Computed values

Calculations on Bi<sub>2</sub>Al<sub>3</sub>AgSe<sub>2</sub> in No. 115 (at 3 GPa) with HSE06 yield a computed minimum direct band gap of 0.559 eV.
With PBEsol, we obtain for BiPb<sub>4</sub>SbBr<sub>2</sub> in No. 10 a mean atomic volume of 32.9 Å^3/atom.
With HSE06, we obtain for Cs2SrTe2O8 in R-3m (on the lattice of Cs2SrSe2O8) (remark: doubtful: two programs disagree under PBEsol) a ⟨d⟩ from the Te site to its 4 NNs of 1.806 Å.
With r²SCAN, we obtain for InAuPd<sub>2</sub> in No. 123 a Debye temperature Θ<sub>D</sub> from the average sound velocity of 272.2 K.
With r²SCAN, we obtain for In<sub>3</sub>AlRh<sub>2</sub>Cu<sub>2</sub>Fe<sub>4</sub>Hf<sub>4</sub> in No. 42 (remark: not the ground state) a computed band-gap energy of 0.00 eV.
Calculations on CoPtO<sub>2</sub> in No. 166 (-3% uniaxial strain along [1-100]) with MACE-MPA-0 (machine-learned potential) yield a strain-induced change in total energy of 4.924 meV atom⁻¹ and a uniaxial stress σ (positive in tension) of -5.196 GPa.
With r²SCAN, we obtain for Cd<sub>2</sub>Pd<sub>5</sub>Ni in No. 139 a net spin moment of 0.18 μB/atom.
With HSE06, we obtain for U<sub>4</sub>B<sub>3</sub>C<sub>5</sub> in No. 25 a DOS near E<sub>F</sub> (about ±0.4 eV) of 0.659 states/eV per atom.
Calculations on CoNi<sub>4</sub>Nb in No. 216 with r²SCAN yield a c<sub>44</sub> of 134.0 GPa, a maximum local spin moment of 1.802 μ_B, a Poisson's ratio from the Hill-averaged bulk and shear moduli of 0.274, a polycrystalline P-wave velocity of 6.462 km s⁻¹, a S-wave velocity of the polycrystalline material of 3.605 km s⁻¹ and a Debye temperature Θ<sub>D</sub> from the average sound velocity of 525.5 K.
Calculations on perovskite CsCaH3 in Pm-3m with r²SCAN yield a lattice parameter a of 4.608 Å, a density of 2.988 g/cm^3 and a mean nearest-neighbour distance of 2.495 Å. Experiment gives CsCaH3 (Pm-3m) a = 4.617 Å (powder diffraction).
Calculations on Cd<sub>3</sub>PbS<sub>4</sub> in No. 6 with LAK yield a mean atomic volume of 28.8 Å^3/atom.
With LDA, we obtain for triclinic Au4TeSeS6 in P1 an electron effective mass of 0.94 m0.
With MACE-MPA-0 (machine-learned potential), we obtain for SnZnLi<sub>2</sub>S<sub>4</sub> in No. 112 (remark: without LO-TO splitting) an ω<sub>max</sub>(Γ) of 396 cm^-1.
Calculations on SbGa<sub>5</sub>N<sub>5</sub>As in No. 156 with HSE06 yield a DOS near E<sub>F</sub> (about ±0.4 eV) of 0.062 states/eV per atom.
With HSEsol, we obtain for NbV<sub>2</sub>TiO<sub>8</sub> in No. 21 a maximum local spin moment of 1.464 μ_B.
Calculations on SrCo2Ga5 in Immm with PBEsol yield a Debye temperature Θ<sub>D</sub> from the average sound velocity of 321.6 K.
Calculations on Ce<sub>2</sub>FeO<sub>4</sub> in #139 with SevenNet-l3i5 (machine-learned potential) (remark: doubtful: it relaxed to a cell whose proportions differ from the given one's by over 8%) yield a lowest optical phonon frequency at Γ (imaginary shown as negative) of -69.76 cm^-1.
Calculations on IrTaTi<sub>2</sub> in No. 131 with PBEsol yield an enthalpy of formation of -0.57 eV atom⁻¹.
With N12, we obtain for ZrMoWN3 in Imm2 a DOS near E<sub>F</sub> (about ±0.2 eV) of 0.512 states/eV per atom.
With PBEsol, we obtain for Zn<sub>2</sub>Cd<sub>5</sub>Se<sub>7</sub> in No. 160 (+1.5% biaxial strain in the (0001) plane) a direction-averaged hole mass m<sub>h</sub> (harmonic mean) of 0.260 m0, a strain-induced change in total energy of 2.943 meV atom⁻¹ and a ⟨σ<sub>∥</sub>⟩ (tension positive) of 1.316 GPa.
Calculations on Ge<sub>3</sub>Se<sub>4</sub> in No. 55 with r²SCAN (remark: doubtful: it includes the strain energy of another functional's geometry) yield an enthalpy of formation of -0.13 eV atom⁻¹.
With r²SCAN, we obtain for AlPt<sub>2</sub> in No. 62 (+2.4% biaxial strain in the (010) plane) a lattice parameter a of 5.544 Å, a b lattice parameter of 3.968 Å, a lattice parameter c of 8.132 Å, a density of 15.49 g/cm^3, a mean nearest-neighbour distance of 2.554 Å and a shortest Al nearest-neighbour distance of 2.544 Å.
Calculations on Au<sub>2</sub>Ni in No. 65 (Cmmm order) with SCAN (remark: doubtful) yield a DOS near E<sub>F</sub> (about ±0.4 eV) of 1.039 states/eV per atom.
Calculations on PtMnTe in No. 160 (-1.5% uniaxial strain along [1-100]) with PBEsol+DMFT yield a largest screened d-shell local moment in the paramagnetic phase of 4.174 μ_B and a maximum equal-time d-shell moment of 4.234 μ_B.